First-principles data

formula & symmetry & case & theory & remark & result & measured \\
\hline
In₂RuLi & Fm3̄m, #225 & - & PET-MAD-S 1.6 (machine-learned potential) & - & aggregate compressional wave velocity VP 4.308 km/s; polycrystalline shear wave velocity 2.154 km/s; θD^el 280.4 K & - \\
Sn₄GeSiO₈ & P3m1, #156 & - & SevenNet-l3i5 (machine-learned potential) & without LO-TO splitting & highest optical phonon frequency at Γ 837 cm^-1 & - \\
3R-MoSSe & R3m, #160 & - & LDA & - & hole effective mass (harmonic mean over directions) 0.762 m₀ & - \\
silica & C222₁, #20 & - & GGA-PBEsol & - & average volume per atom 15.4 Å³ per atom & volume = 15.08 Å³/atom (diffraction) \\
Yb₂SO & P4/mmm, #123 & +2% biaxial strain in the (001) plane & r2SCAN0 & - & calculated band gap 1.38 eV & - \\
Li3Mn2Zn3 & P4mm & - & LDA & - & calculated band gap 0.00 eV & - \\
24R-silicon carbide & R3m, #160 & +0.75% uniaxial strain along [0001] & LDA & - & average volume per atom 10.3 Å³ per atom & unstrained SiC (24-layer polytype, R3m): volume = 10.37 Å³/atom (diffraction) \\
ordered In₀.₇₅Ga₀.₂₅Se & P3m1, #156 & +0.5% biaxial strain in the (0001) plane & HSE06@PBE & - & calculated band gap 0.81 eV & - \\
hafnium disulfide & - & atomically thin sheet, +3% uniaxial strain in its plane, at right angles to a shortest lattice vector & GGA-PBEsol & - & average distance from each atom to its closest neighbor 2.534 angstrom; thickness t measured between outermost atomic centres 2.859 angstrom; shortest Hf nearest-neighbour distance 2.534 angstrom; longest Hf–neighbour distance in the first coordination sphere 2.559 angstrom; transverse in-plane strain ε_trans -0.483 % & - \\
CsCl-type LiAu & Pm-3m & - & GGA-PBE & - & electronic density of states near the Fermi level (within about 0.2 eV) 0.240 states/eV per atom; ⟨vF⟩ 11.07 10⁵ m/s & - \\
LuYO₃ & P3m1, #156 & -2% biaxial strain in the (0001) plane & GGA-PBE & - & calculated direct gap Eg,dir 4.085 eV & - \\
WK₂Br₃I₃ & R3m, #160 & - & PET-OMat-S (machine-learned potential) & - & lowest Γ-point phonon frequency excluding acoustic modes (imaginary reported as negative) -28.84 cm^-1 & - \\
Ge₃C & P3m1, #156 & - & LAK & - & electronic density of states near the Fermi level (within about 0.2 eV) 0.061 states/eV per atom & - \\
VTi₂WO₈ & C2/m, #12 & +1% biaxial strain in the (010) plane & GGA-PBE & - & a 9.491 angstrom; b-axis lattice constant 5.893 angstrom; unit-cell parameter c 4.745 angstrom; ρ_calc 5.738 g/cm³; average distance from each atom to its closest neighbor 1.962 angstrom; shortest O nearest-neighbour distance 1.941 angstrom & - \\
silver aluminate & P6₃/mmc, #194 & - & PBEsol+D3(BJ) & doubtful & hole effective mass (harmonic mean over directions) 2.321 m₀ & - \\
ReTiTe₄ & P6̄m2, #187 & at 1.5 GPa & rev-vdW-DF2 & - & electronic density of states near the Fermi level (within about 0.2 eV) 0.749 states/eV per atom & - \\
GaAlIn₂O₆ & R3, #146 & - & SevenNet-0 (machine-learned potential) & - & stiffness matrix element C44 57.48 GPa; Poisson's ratio from the Hill-averaged bulk and shear moduli 0.310; aggregate compressional wave velocity VP 6.236 km/s; polycrystalline shear wave velocity 3.271 km/s; θD^el 488.9 K & - \\
ordered W₀.₅Mo₀.₅O₃ & P4/mmm, #123 & at 5 GPa & LDA & doubtful & electronic density of states near the Fermi level (within about 0.2 eV) 0.095 states/eV per atom & - \\
platinum silicide & Pm3̄m, #221 & - & GGA-PBEsol & - & electronic density of states near the Fermi level (within about 0.2 eV) 0.326 states/eV per atom; ⟨vF⟩ 9.859 10⁵ m/s; ΔE relative to Pnma 445.1 meV atom⁻¹ & - \\
Zn₂LaSi₂ & Imm2, #44 & - & GGA-PBEsol & - & E_form -0.40 eV per atom & - \\
BAl₂P₂As & Imm2, #44 & - & GGA-PBE & - & average volume per atom 18.4 Å³ per atom & - \\
HfSSe & R3m & +1.2% uniaxial strain along [1-100] & r2SCAN+D3(BJ) & - & average volume per atom 23.7 Å³ per atom & - \\
tantalum pentoxide & Pmmn, #59 & +2.25% biaxial strain in the (001) plane & LDA & doubtful: it includes the strain energy of another functional's geometry & energy difference ΔE with respect to the unstrained lattice 31.86 meV atom⁻¹ & - \\
cubic spinel copper chromite & - & - & PET-OMat-S (machine-learned potential) & - & average volume per atom 10.8 Å³ per atom & CuCr2O4 (I41/amd): volume = 10.10 Å³/atom (293 K, diffraction) \\
GaNaSi₂O₆ & C2/c, #15 & +0.75% uniaxial strain along [100] & GGA-PBE & - & a 9.800 angstrom; b-axis lattice constant 8.815 angstrom; unit-cell parameter c 5.349 angstrom; ρ_calc 3.707 g/cm³; average distance from each atom to its closest neighbor 1.742 angstrom; shortest Na nearest-neighbour distance 2.408 angstrom & GaNaSi2O6 (clinopyroxene (beta, low-density form), C2/c): a = 9.553, b = 8.698, c = 5.268 Å (single crystal, 295 K, single-crystal XRD, on the paper's own axes) \\
TaHf & Cmmm, #65 & +1.5% shear strain between [001] and [010] & LAK & - & calculated band gap 0.00 eV & - \\
ZnMgNF & P6̄m2, #187 & -3% biaxial strain in the (0001) plane & GGA-PBEsol & - & average volume per atom 11.4 Å³ per atom & - \\
L10 CuAu & P4/mmm, #123 & at 4.5 GPa & GGA-PBE & - & volume strain εV -2.925 % & - \\
Li₃AgH₈N₄ & I4̄, #82 & +1.5% biaxial strain in the (001) plane & revPBE & - & calculated band gap 1.98 eV & - \\
bismuth scandate & Pmm2, #25 & - & PBE+D3(BJ) & - & a 3.305 angstrom; b-axis lattice constant 4.051 angstrom; unit-cell parameter c 5.527 angstrom; ρ_calc 6.776 g/cm³; average distance from each atom to its closest neighbor 2.146 angstrom & - \\
ordered Rb₀.₅K₀.₅Cl & P4/mmm, #123 & +1.5% uniaxial strain along [100] & r²SCAN & - & average volume per atom 34.0 Å³ per atom & - \\
GeBiTe₂ & C2/m, #12 & - & GGA-PBE & doubtful & electronic density of states near the Fermi level (within about 0.4 eV) 0.535 states/eV per atom; energy per atom referenced to the R3̄m atomic arrangement 15.13 meV atom⁻¹ & - \\